DFT results

With DFT (PBE), we obtain for the (010) PtNiSi2 surface (space group Pmc21, no. 26) (thickness t = 17.6 Å) a surface energy of 1.97 J/m².
Calculations on AgCu4Al5 (space group Cm, no. 8) with EAM (force field) (remark: doubtful: it relaxed to a cell whose proportions differ from the given one's by over 8%) yield a lowest optical phonon at the zone centre (negative if imaginary) of -38.44 cm⁻¹.
With DFT-LDA, we obtain for aluminum replacing silicon (AlSi) (next to 4 Si) in SnSi3 (space group R3m, no. 160) (sublattice concentration 1/21) (remark: doubtful: it includes the strain energy of another functional's geometry) a substitution energy of 0.21 eV.
Calculations on a neutral Sb vacancy (9-fold site) in Hf2GaSb3 (space group P-4m2) (24-atom cell) with DFT (PBEsol) yield a mean outward shift of the defect site's first shell of neighbours of 0.006 Å and a largest shift of a host atom of 0.076 Å.
Calculations on the (11-20) PbSnSSe surface (space group R3m, no. 160) (thickness t = 6.3 Å) with DFT (PBEsol) yield an electron affinity of 4.00 eV.
With DFT (r2SCAN), we obtain for a neutral silicon-on-titanium antisite (SiTi) in TiMoSi2 (space group Pmn21, no. 31) (32 atoms/cell) a density of states within about 0.4 eV of the Fermi level of 0.519 states/eV per atom.
With DFT-LDA, we obtain for the (110) surface of Ti2AgCu (space group P4mm) (8.9 Å film) (remark: doubtful: it includes the strain energy of another functional's geometry) a surface energy of 2.03 J/m².
With DFT (PBEsol), we obtain for the (010) surface of ZrTiSi2 (space group Pmn21) (13.4 Å film) a mean distance to the nearest neighbour of 2.502 Å, a distance between the film's outermost nuclei of 11.86 Å and a shortest distance between two atoms of 2.399 Å.
Calculations on the (001) WMo surface (space group Imma, no. 74) (thickness t = 4.5 Å) with DFT (PBEsol) (remark: doubtful: it includes the strain energy of another functional's geometry) yield a surface energy of 3.20 J/m².
Calculations on a sheet of TiSnSSe3 (space group Pm, no. 6) (thickness of 3 layers) with DFT (PBE) yield a work function of 5.70 eV.
With DFT (PBE), we obtain for SnGe3S2Te2 (space group Pm, no. 6) an energy of formation of -0.19 eV per atom.
Calculations on neutral interstitial hydrogen (H(i)) in CuPt-ordered In2PAs (28 atoms/cell) with DFT (PBEsol) yield a largest shift of a host atom of 0.557 Å.
With PBE+D3(BJ), we obtain for a sheet of Hf2ZrS2Se4 (space group Cm, no. 8) (1 ML) a hole mass (harmonic mean over directions) of 0.181 m_e.
With revTPSS, we obtain for a sheet of SiC an electron affinity of 2.41 eV.
With HSE06@PBE, we obtain for ferruccite (NaBF4) (space group Cmcm) a computed widest gap near the Fermi level of 10.32 eV and a computed gap between filled and empty levels of 10.32 eV.
With PET-OMat-S+D3(BJ) (machine-learned potential), we obtain for a sheet of WMoSe4 (space group C2/m, no. 12) (thickness of 3 layers) a cleavage energy of 0.58 J/m².
Calculations on BaSrHfTiO6 (space group Cm, no. 8) with DFT (PBE) yield an energy of mixing from BaSrTi2O6 and BaSrHf2O6 in the Imm2 structure of 10.02 meV/atom.
With DFT (r2SCAN), we obtain for NiIrSi2 (space group Pmn21, no. 31) a volume of 13.3 Å³ per atom.
Calculations on bismuth replacing vanadium (Bi(V)) in WVS3Se (space group P3m1, no. 156) (sublattice concentration 1/4) with r2SCAN+rVV10 yield a density of states within about 0.4 eV of the Fermi level of 0.236 states/eV per atom, a spin polarisation near the Fermi level of 9.44 %, a net spin moment of the cell of 3.943 μB and a largest spin moment on one atom of 1.128 μB.
With DFT-LDA, we obtain for chlorine replacing sulfur (ClS) (site 3 of 4) in WMo3S4Te4 (space group P3m1, no. 156) (sublattice concentration 1/16) (remark: doubtful) a net spin moment of the cell of 0.147 μB and a largest spin moment on one atom of 0.043 μB.
Calculations on a sheet of boron nitride (BN) (space group P-6m2, no. 187) (1 ML) with HSE06@PBE yield a computed smallest direct gap of 6.122 eV. Measurements on BN (hexagonal (layered), P63/mmc) find a smallest direct gap of 6.42 eV (film, 300 K, photocurrent excitation spectroscopy).
With BLYP, we obtain for Li3Ti2Ni2O8 (space group C2/m, no. 12) a largest spin moment on one atom of 1.500 μB.
With DFT (PBE), we obtain for NbMn (space group R-3m, no. 166) an energy of formation of 0.28 eV per atom.
Calculations on a sheet of Hf2Se3S (space group Cm, no. 8) (thickness of 2 layers) with PBE0@PBE yield an ionization potential of 6.38 eV.
With DFT-LDA, we obtain for the neutral selenium vacancy (VSe) (next to 3 Mg and 1 Zn) in MgZn3S2Se2 (space group P3m1, no. 156) (32-site supercell, all Δμ = 0 relative to the elemental phases) (remark: doubtful: it includes the strain energy of another functional's geometry) a defect formation energy of 3.62 eV.
With DFT (r2SCAN), we obtain for a sheet of alpha-tin monoxide (space group P4/nmm, no. 129) (thickness of 3 layers) an ionization potential of 4.37 eV. Experimentally, SnO (P4/nmm) has an ionisation energy of 4.65 eV (film, p-type, measured in air, photoelectron spectroscopy in air).
Calculations on CdSnSb2 (space group P3m1, no. 156) with DFT (PBEsol) (remark: without LO-TO splitting) yield a top optical phonon of 181 cm⁻¹.
With DFT-LDA, we obtain for germanium replacing lead (GePb) in Li6PtPb2 (space group P-62m, no. 189) (sublattice concentration 1/6) (remark: doubtful) a substitution energy of -0.16 eV.
With PET-OMat-S (machine-learned potential), we obtain for W2Mo (space group I4/mmm, no. 139) a volume of 16.0 Å³ per atom.
Calculations on lead replacing gallium (PbGa) (6-fold site) in α-Ga4GeO8 (Pb doping level: 12.5%) with mBJ yield a computed widest gap near the Fermi level of 2.442 eV and a computed gap between filled and empty levels of 0.000 eV.
Calculations on a sheet of molybdenum trioxide-II (space group P21/m, no. 11) (thickness of 2 layers) with vdW-DF-cx yield an electron affinity of 6.86 eV. Measurements on MoO3 (Pnma) find an electron affinity of 6.4 eV.
Calculations on the (110) VNiSi surface (space group F-43m, no. 216) (thickness t = 5.7 Å) with DFT (PBE) yield a largest spin moment on one atom of 0.813 μB.